DFT (r2SCAN) predicts that tetragonal Tm₁₀Pb₄C₃ (I4/mmm, No. 139) (remark: 4f moments left out) has a magnetic moment of 0.00 Bohr magnetons per atom.
Measurements on ThOSe (P4/nmm) find a band gap of 1.65 eV (single crystal, single-crystal optical absorption). DFT (r2SCAN) gives ThOSe (P4/nmm) a theoretical bandgap of 1.24 eV.
DFT (r2SCAN) predicts that orthorhombic HfTi₂N₄ (Cmcm, No. 63) has a heat of formation of -1.74 eV/atom.
Boltzmann equation in r2SCAN+U gives triclinic La₄MgMo₂O₁₂ (P1̄, No. 2) (remark: without scattering by spins) a lattice thermal conductivity anisotropy κ_max/κ_min at 300 K (r2SCAN+U, BTE) of 1.40, a lowest directional κL at 300 K (r2SCAN+U, phonon BTE) of 1.91 W/(m·K), a directionally averaged κL at 300 K (BTE, r2SCAN+U) of 2.38 W/(m·K) and a κl,avg at T = 300 K and grain size d = 50 nm from r²SCAN+U of 1.6 W/(m·K).
DFT (r2SCAN) predicts that tetragonal Mg₃ZnTe₄ (I4̄2m, No. 121) has a max. principal κL (300 K, BTE, r2SCAN) of 12.45 W/(m·K).
DFT (r2SCAN) gives wurtzite-derived Zn₃MoN₄ a max. principal κL (300 K, BTE, r2SCAN) of 35.16 W/(m·K).
As measured, ZnGa2O4 (Fd-3m) has a density of 6.15 g/cm³. DFT (r2SCAN) predicts that cubic spinel zinc gallium oxide has a calculated density of 6.15 g/cm3, a formation energy ΔEcp relative to the most competing phases of -56 meV per atom and a cohesive energy per atom of 4.62 eV/atom.
r2SCAN+U gives monoclinic MgTi₂O₄ (Cc, No. 9) a B0 of 163 GPa.
DFT (r2SCAN) gives monoclinic BaSrLuBiO₆ (Pc, No. 7) a B0 of 132 GPa.
DFT (r2SCAN) predicts that orthorhombic Nb₅Ga (Cmmm, No. 65) has a theoretical bandgap of 0.00 eV.
Experiment gives Cu2ZnGeS4 (Pmn21) a band gap of 2.07 eV (wurtz-stannite, indirect, E parallel to a, extrapolated to 0 K, polarised optical absorption). hybrid DFT (HSE06) gives wurtzite-stannite CZGeS (Pmn2₁, No. 31) a theoretical bandgap of 1.76 eV.
DFT (r2SCAN) gives rhombohedral SrHfP₂ (R3̄m, No. 166) a Λ at κ_cum/κL = 0.5 (r2SCAN phonon BTE, 300 K) of 27.4 nm and a relative weight of four-phonon processes in the scattering of heat-conducting phonons at 300 K (r2SCAN Boltzmann transport) of 8.1 %.
DFT (r2SCAN) gives the (110) facet of orthorhombic Sc₂Co₃Ga₅ (Ibam, No. 72) a WF of 4.11 eV.
r2SCAN+rVV10, from the optical spectrum gives Cu2As (P4/nmm) a Drude plasma energy ħω_p of 6.37 eV.
DFT (r2SCAN) predicts that the (010) facet of monoclinic Ba₂Sr₂CaTi₅O₁₅ (Pm, No. 6) has a surface energy of 1.16 J m⁻².
ensemble Monte Carlo (on r2SCAN's valleys corrected by HSE06, with an input set by hand) gives AgMg2GaS4 (I-42m) (bands: hse06, direction: fastest, kelvin: 300, field: 100, length: 50, mass: 0.26) (remark: with an input chosen by hand) an average electron velocity over the first 50 nm at 100 kV/cm of 1.36 10⁷ cm/s and a longitudinal electron mobility (∥ E, Monte Carlo) of 290 cm²/(V s).
DFT (r2SCAN) gives hexagonal MnCu₄In (P6₃mc, No. 186) a magnetic moment of 0.71 Bohr magnetons per atom.
Boltzmann equation in the hybrid HSE06 gives monoclinic V₂P₃O₁₀ (P2₁/m, No. 11) (remark: without scattering by spins) an average lattice thermal conductivity at 300 K from the Boltzmann transport equation (HSE06) of 8.06 W/(m·K).
derived from AMSET without the carriers' screening of phonons (r2SCAN's bands fitted to HSE06's, with spin-orbit coupling), and from the phonons' Boltzmann equation (r2SCAN+rVV10) gives wurtzite-derived Mg₂PN₃ a p-type zT_max at 900 K with κ_lat extrapolated from 300 K of 0.062.
DFT (r2SCAN) gives cubic Sc₃ZnO (Pm3̄m, No. 221) a V/N of 16.5 Å³ per atom.
r2SCAN's bands fitted to HSE06's (with spin-orbit coupling) gives rhombohedral RbBiTe₂ (R3̄m, No. 166) an input bandgap (HSE06+SOC) of 0.79 eV.
r2SCAN with independent particles and HSE06's gap, where absorption reaches 1 per μm gives orthorhombic Ca₃PbS₄ (Pmmm, No. 47) (gap: HSE06, wavelength: 589, thickness: 500) (remark: by direct transitions alone, 0.24 eV above the indirect gap) a photon energy at α = 1 × 10⁴ cm⁻¹ of 2.84 eV.
DFT (r2SCAN) predicts that the (100) facet of zircon-type yttrium vanadate has an IP of 7.58 eV.
DFT (r2SCAN) gives tetragonal VZn (P4/mmm, No. 123) a largest atom-resolved magnetic moment of 1.64 μB, a magnetization of 0.00 T, an unsigned degree of spin polarisation at EF of 0.00 % and an energy by which FM order is favored over the best competing order of -179 meV per magnetic atom.
DFT (r2SCAN) predicts that monoclinic Sr₂InGe (P2₁/m, No. 11) has an electrical resistivity at 300 K of 91.8 μΩ cm.
hybrid DFT (HSE06) gives orthorhombic germanous oxide (P2₁2₁2₁, No. 19) a theoretical minimum direct band gap of 1.49 eV.
As measured, ZnS (phase not stated) has an ionisation energy of 7.5 eV. DFT (r2SCAN) predicts that the (112̄0) facet of 10H-zinc monosulfide has an IP of 6.35 eV.
MPB, on r2SCAN with the gap of HSE06 gives rhombohedral Zn₄Se₃S (R3m, No. 160) a minimum waveguide pitch (two guides, λ = 1310 nm) of 1461 nm.
DFT (r2SCAN) predicts that tetragonal MnCo₅Ga₆ (P4/mmm, No. 123) has a shear modulus G of 78 GPa and a modulus of elasticity in tension of 201 GPa.
r2SCAN+U predicts that Li4Ni3Ti3Nb2O16 (Cm) has a V/N of 10.4 Å³ per atom.
r2SCAN+rVV10 predicts that the (001) facet of tetragonal Ba₂Ca₂P₂O (I4/mmm, No. 139) has an IP of 2.37 eV.
r2SCAN+U gives murdochite-type Mg₆MnO₈ a thermal-conductivity-weighted median phonon mean free path Λ50 at 300 K (Boltzmann transport, r2SCAN with Hubbard U) of 43.3 nm and a relative weight of four-phonon processes in the scattering of heat-conducting phonons at 300 K (r2SCAN+U Boltzmann transport) of 3.9 %.